Computed values

Q: What does DFT (r2SCAN) give for TaGe (space group P213)?
A: The volume per atom is 16.7 Å³/atom.

Q: What does DFT (r2SCAN) give for Mg$_3$MoO$_6$ (space group R3, no. 146)?
A: The volume per atom is 10.5 Å³/atom.

Task: estimate the DFT (r2SCAN) result for CaAl12 (space group I4/mmm).
Answer: volume per atom 17.6 Å³/atom

Task: estimate the DFT (r2SCAN) result for Ba$_4$H$_6$O (space group P4$_2$/nmc, no. 137).
Answer: volume per atom 22.6 Å³/atom

Task: estimate the DFT (r2SCAN) result for ordered Mn$_3$Ge$_{0.5}$Si$_{0.5}$ (space group P4/mmm, no. 123).
Answer: volume per atom 12.4 Å³/atom

Q: What does DFT (r2SCAN) give for CuGaSTe (space group Cc, no. 9)?
A: The volume per atom is 22.6 Å³/atom.

Q: What does DFT (r2SCAN) give for Mg$_3$Pd$_3$Zn$_2$ (space group R3m, no. 160)?
A: The volume per atom is 15.5 Å³/atom.

Q: What does DFT (r2SCAN) give for GaO$_4$Ru (space group I4$_1$md, no. 109)?
A: The volume per atom is 10.3 Å³/atom.

Task: estimate the DFT (r2SCAN) result for α-SnTe.
Answer: volume per atom 32.9 Å³/atom
As measured, SnTe (Fm-3m) has a volume of 31.45 Å³/atom (diffraction).

Q: What does DFT (r2SCAN) give for Bi$_2$O$_{10}$Se$_3$ (space group C2/c, no. 15)?
A: The volume per atom is 15.0 Å³/atom.
As measured, Bi2O10Se3 (C2/c) has a volume of 14.59 Å³/atom (173 K, diffraction).

Task: estimate the DFT (r2SCAN) result for CdZnSe2 (space group I-42d).
Answer: volume per atom 25.6 Å³/atom

Q: What does hybrid DFT (HSE06) give for Ga$_2$O$_4$Sr (space group P2$_1$/c, no. 14)?
A: The volume per atom is 14.5 Å³/atom.
Experiment gives it a volume of 14.42 Å³/atom (diffraction).

Q: What does DFT (r2SCAN) give for Ge$_4$Mn$_4$YZr (space group P4/mmm, no. 123)?
A: The volume per atom is 17.3 Å³/atom.

Task: estimate the r2SCAN+rVV10 result for CdCl$_2$O$_2$Pb$_2$ (space group C2/m, no. 12).
Answer: volume per atom 21.4 Å³/atom

Task: estimate the r2SCANh result for Ag$_7$B$_{24}$CuO$_{40}$ (space group P1, no. 1).
Answer: volume per atom 9.2 Å³/atom

Q: What does DFT (r2SCAN) give for IrLa$_2$O$_6$ (space group P2$_1$2$_1$2$_1$, no. 19)?
A: The volume per atom is 14.7 Å³/atom.

Task: estimate the DFT (r2SCAN) result for C$_4$Nb$_4$Ti (space group I4/m, no. 87).
Answer: volume per atom 12.3 Å³/atom

Q: What does DFT (r2SCAN) give for S$_7$Sc$_5$ (space group C2/m, no. 12)?
A: The volume per atom is 19.3 Å³/atom.

Q: What does DFT (r2SCAN) give for B20 AlPd?
A: The volume per atom is 14.4 Å³/atom.

Task: estimate the DFT (r2SCAN) result for Ca$_2$N$_5$W$_2$ (space group C2/m, no. 12).
Answer: volume per atom 14.5 Å³/atom

Task: estimate the DFT (r2SCAN) result for Gd$_3$O$_7$Sb (space group Cmcm, no. 63).
Answer: volume per atom 13.7 Å³/atom

Task: estimate the r2SCAN+rVV10 result for Ca2InN (space group Cmcm).
Answer: volume per atom 21.7 Å³/atom
Experimentally, it has a volume of 22.16 Å³/atom (diffraction).

Q: What does DFT (r2SCAN) give for Na2CN2 (space group C2/m)?
A: The volume per atom is 12.7 Å³/atom.

Task: estimate the DFT (r2SCAN) result for C$_{16}$Nb$_8$SnTi$_7$ (space group P$\bar{1}$, no. 2).
Answer: volume per atom 10.9 Å³/atom